ScCo3B2 (P6/mmm): theory against experiment

### Lattice constant a
| source | value | notes |
|---|---|---|
| GGA-PBEsol | 4.84 Å | calculated |
| GGA-PBE | 4.898 Å | calculated |
| r²SCAN | 4.88 Å | calculated |
| measured | 4.889 Å | 298 K |
| measured | 4.864 Å | 298 K |

### Lattice constant c
| source | value | notes |
|---|---|---|
| GGA-PBEsol | 2.935 Å | calculated |
| r²SCAN | 2.915 Å | calculated |
| GGA-PBE | 2.957 Å | calculated |
| measured | 2.977 Å | 298 K |

### Volume
| source | value | notes |
|---|---|---|
| WC | 9.918 Å³/atom | calculated |
| HSE06 | 9.916 Å³/atom | calculated |
| AM05 | 9.885 Å³/atom | calculated |
| r²SCAN+rVV10 | 9.959 Å³/atom | calculated |
| GGA-PBEsol | 9.921 Å³/atom | calculated |
| TM | 9.998 Å³/atom | calculated |
| SevenNet-0 (machine-learned potential) | 10.29 Å³/atom | calculated |
| GGA-PBE | 10.24 Å³/atom | calculated |
| vdW-DF2 | 10.88 Å³/atom | calculated |
| LDA | 9.682 Å³/atom | calculated |
| r²SCAN | 10.06 Å³/atom | calculated |
| MS-B86bl | 10.1 Å³/atom | calculated |
| PET-OMat-S (machine-learned potential) | 10.24 Å³/atom | calculated |
| vdW-DF-cx | 10.01 Å³/atom | calculated |
| measured | 10.27 Å³/atom | diffraction |
| measured | 10.23 Å³/atom | diffraction |